Sn4Ga2S (C2/m); PET-OMat-S (machine-learned potential); volume 25 Å³/atom
ZnMoF6 (R-3); DFT (PBEsol); net magnetic moment 0.2 μB/atom
La2AlInO6 (R-3), on the lattice of La2ScAlO6; HSE06 hybrid DFT; onset of strong absorption (10 per μm) 6.745 eV; reflectance at 589 nm 10.98 %; refractive index at 589 nm 1.991; extinction coefficient at 589 nm 0.000; refractive index at 193 nm 2.537; extinction coefficient at 193 nm 0.009
UReB3 (P6_3/mmc), +2.4% uniaxial strain along [11-20], other dimensions held; r²SCAN+SOC; density of states within about 0.2 eV of the Fermi level 0.861 states/eV per atom; energy relative to the unstrained cell 11.28 meV/atom; uniaxial stress, positive in tension 12.65 GPa
NiIn4Ag (P4/mmm); LDA (VWN); density of states within about 0.2 eV of the Fermi level 0.420 states/eV per atom
Rb2SnH5F (I4mm), +1.5% uniaxial strain along [100]; DFT (PBEsol); mean electron effective mass 0.51 m_e
Sr3NiO4 (Pm-3m), on the lattice of Sr3PbO4; AM05+U; hole mass (harmonic mean over directions) 0.833 m_e; largest spin moment on one atom 1.733 μB
TaMoW2 (Fm-3m); r2SCAN meta-GGA; formation energy -0.1 eV/atom
ZrGe3 (Cmcm); HSE06 hybrid DFT; computed band gap 0.0 eV
LaZrC2 (R-3m); r2SCAN meta-GGA; formation energy -0.3 eV/atom
Na4HgP2 (R-3m), +1.5% uniaxial strain along [0001]; DFT (PBEsol); mean transverse strain -0.257 %
La2SiO5 (C2/c), -3% biaxial strain in the (001) plane; DFT (PBEsol); volume 15 Å³/atom
HfSn4Se7Te3 (P3m1); LAK (remark: doubtful: it includes the strain energy of another functional's geometry); formation energy -0.4 eV/atom
NbAg3 (P4/nmm); r²SCAN-L; reflectance at 589 nm 67.89 %; refractive index at 589 nm 2.068; extinction coefficient at 589 nm 4.043; refractive index at 193 nm 0.941; extinction coefficient at 193 nm 1.695
Sr2S3 (P-1); AM05; computed band gap 1.6 eV
Cd3CaO4 (Cmmm); r2SCAN meta-GGA; bulk modulus 139 GPa
Mg2CdZnTe4 (I-42m), +1% biaxial strain in the (001) plane; PET-MAD-S 1.6+D3(BJ) (machine-learned potential); energy relative to the unstrained cell 0.752 meV/atom; mean in-plane stress, positive in tension 0.386 GPa
V4Cr (R-3m), -3% uniaxial strain along [0001]; MACE-MPA-0 (machine-learned potential); volume 13 Å³/atom
Ta2Hf5 (C2/m); r2SCAN meta-GGA; density of states within about 0.2 eV of the Fermi level 1.088 states/eV per atom
MgCr5Te8 (F-43m); MACE-MPA-0 (machine-learned potential) (remark: without LO-TO splitting); highest zone-center phonon frequency 253 cm-1
LaLuP2 (R-3m), P2/m order with 50% unlike pairs; r2SCAN meta-GGA; volume 24 Å³/atom
Ni3Ag6Sn2Bi (P3m1); r2SCAN meta-GGA; lattice constant a 4.470 Å; lattice constant c 12.19 Å; density 9.993 g/cm³; mean distance to the nearest neighbour 2.669 Å
Ge3Se2Te (P2/m); r2SCAN meta-GGA; formation energy -0.1 eV/atom
OsF6 (R-3); r²SCAN+D3(BJ); volume 14 Å³/atom; vs observed: OsF6 (Pnma): volume 14.16 Å³/atom (diffraction)